Simulation summary

crystal  space group  system  expt.  functional  remark  result
NaYSSe  R3m, no. 160  -  -  DFT-PBEsol  -  θD from the mean sound velocity 312.3 K
La3RuZn2  P4/mmm, no. 123  -2.4% biaxial strain in the (001) plane  -  DFT-r2SCAN  -  unit cell dimension a 3.547 Å; c-axis lattice parameter 11.80 Å; ρ_calc 7.254 g/cc; mean nearest-neighbour (NN) spacing 3.123 Å; shortest Ru–neighbor distance in the first coordination shell 3.064 Å; maximum distance from Ru to its first-shell neighbors 3.064 Å
BaZn2P2  P-3m1, no. 164  -  -  GLLB-SC  -  electron effective mass 0.16 m₀
ordered Mg0.2Zn0.8S0.2Se0.8  I-4m2, no. 119  -  -  DFT-r2SCAN  -  harmonic average of the effective mass of holes over crystal directions 0.365 m₀
Hf2Nb5  R-3m, no. 166  -  -  DFT-PBEsol  -  V/N 18.5 Å^3/atom
MgTiNi2  Fm-3m, no. 225  -  -  PET-OMat-S (machine-learned potential)  -  longitudinal acoustic velocity (polycrystalline average) 5.757 km s⁻¹; transverse wave speed cT in a polycrystalline solid 2.949 km s⁻¹; θD from the mean sound velocity 412.2 K
ceria (CeO2)  -  +1% biaxial strain in the (111) plane  unstrained CeO2 (cubic fluorite, Fm-3m): highest zone-centre phonon 462 cm⁻¹ (powder, Raman spectroscopy)  PET-OMat-S+D3(BJ) (machine-learned potential)  without LO-TO splitting  highest phonon wavenumber at q = 0 (without LO–TO splitting) 423 1/cm
Ta3V  Cmcm, no. 63  -  -  DFT-PBEsol  -  calculated energy gap 0.00 eV